DFT results

| compound | symmetry | experiment | functional | remark | volume [Å^3/atom] |
|---|---|---|---|---|---|
| GaAlSb2 | Cm | - | PET-MAD-S 1.6 (machine-learned potential) | - | 29.2 |
| body-centered cubic Ag | - | Ag (Fm-3m): volume 16.87 Å³/atom (diffraction) | PBE | - | 18.0 |
| InGaC3N6 | #161 | - | r2SCAN | - | 12.7 |
| GeTaCSn | #25 | - | MACE-MPA-0 (machine-learned potential) | doubtful: it relaxed to a cell whose proportions differ from the given one's by over 8% | 19.8 |